formula & space group & case & functional & calculated band gap [eV] & experiment \\
\hline
Cs$_3$F$_2$H$_4$K$_3$ & C2 & - & DSH & 5.97 & - \\
HgRbSbSe$_3$ & P2$_1$/c & - & HISS & 2.13 & band gap = 1.7 eV (powder, diffuse reflectance) \\
Ga$_3$YZn & I4mm & (100)-oriented surface, 6.2 Å film & DFT-HSE06 & 0.00 & - \\
Ag$_2$In$_2$SeTe$_3$ & Pc & - & EV93 & 0.76 & - \\
HfN & P-62m & - & v2-sregTM & 0.00 & HfN (Fm-3m): band gap = 0 eV (a metal, no gap) \\
PbSiZn & F-43m & - & WC & 0.00 & - \\
CaIrTa & P4/nmm & (101)-oriented surface, 11.2 Å film & vdW-DF-C09 & 0.00 & - \\
InGe6Te8 & R-3 & sheet, 2 layers & DFT (LDA) & 0.00 & - \\
InGaPAs & Pmm2 & (010) surface, 14.2 Å film & HISS & 1.37 & - \\
Al5GaP4As2 & Cm & - & DFT-PBEsol & 1.25 & - \\
K2AgVS4 & Fddd & (010) surface, 6.4 Å film & DFT-HSE06 & 2.31 & - \\
Sc2MnC2 & C2/m & - & HSE12s & 0.00 & - \\
GaLiPtTi & P4/nmm & - & DFT-r2SCAN & 0.00 & - \\
RbIO2F2 & Pca21 & - & DFT-PBEsol & 4.01 & - \\
Hf$_2$MgPt$_4$Zn & R-3m & - & DFT-HSE06 & 0.00 & - \\
SiSO & I212121 & - & AM05 & 3.56 & - \\